Calculated properties

LDA run on MgLi6Cl8 (space group Fm-3m, cubic), ε_biax = -1.5% in the (110) plane finished: calculated bandgap energy = 6.01 eV
PBEsol run on GaSb finished: empirically estimated Vickers hardness = 4.649 GPa, aggregate compressional wave velocity V_P = 4.084 km/s, aggregate shear-wave velocity V_S = 2.351 km/s, Debye temperature from elastic constants = 254.3 K; vs lab value: microindentation hardness = 4.48 GPa, longitudinal speed of sound = 4.3 km/s, transverse speed of sound = 2.52 km/s, Debye temperature = 274 K (zincblende, 200 K, calorimetric)
rSCAN run on SnZnAc2 (space group Fm-3m, cubic), ε_biax = +1% in the (001) plane finished: density of states within about 0.2 eV of the Fermi energy = 0.807 states/eV per atom, ⟨v_F⟩ = 3.937 10⁵ m/s
PBEsol run on MoNbCN (space group P3m1, trigonal), +1% axial strain in the [0001] direction finished: density of states within about 0.2 eV of the Fermi energy = 0.372 states/eV per atom, ⟨v_F⟩ = 3.352 10⁵ m/s, energy difference ΔE with respect to the unstrained lattice = 1.652 meV atom⁻¹, stress along the uniaxial loading direction (positive for tension) = 5.592 GPa
PET-MAD-S 1.6 (machine-learned potential) run on TaNbO5 (space group Pm), +2% biaxial strain in the (001) plane finished: energy difference ΔE with respect to the unstrained lattice = 14.24 meV atom⁻¹, mean biaxial stress (tension positive) = 8.176 GPa
PBEsol run on orthorhombic GeS finished: orientationally averaged effective hole mass (harmonic average) = 0.527 m₀; vs lab value: hole mass = 1.59 m_e (orthorhombic layered, along b, 77 K, ARPES)
PBEsol run on ordered In0.5Sc0.5N (space group Cm, monoclinic) (remark: doubtful) finished: orientationally averaged effective hole mass (harmonic average) = 0.624 m₀
PBEsol run on Zn3HgCdS5 (space group R3m, rhombohedral) finished: calculated smallest direct gap = 0.675 eV
PET-OMat-S (machine-learned potential) run on Nb2CrCo3 (space group P63/mmc) finished: ΔE_f = -0.15 eV atom⁻¹
PBEsol run on ordered Si0.5Sn0.5 (space group Cm, monoclinic), ε_biax = +2% in the (001) plane finished: cell volume per atom = 27.3 Å3/atom
LDA run on beta-GaSe (space group P63/mmc) finished: cell volume per atom = 23.8 Å3/atom; vs lab value: volume = 24.13 Å³/atom (diffraction)
PBE+D3(BJ) run on MoW3S3Se5 (space group P3m1, trigonal), (0001)-plane biaxial strain: -3.6%, cell clamped out of plane finished: energy difference ΔE with respect to the unstrained lattice = 43.64 meV atom⁻¹, mean biaxial stress (tension positive) = -10.95 GPa